Simulation summary

## Fe₃MnCa₆O₁₂ in C2
r²SCAN results
largest spin moment on one atom: 4.040 μB

## RuSrO₃ in Cmcm
vdW-DF-C09 results
volume: 12 Å³ per atom
observed: RuSrO3 (Pnma): volume = 12.08 Å³/atom (diffraction)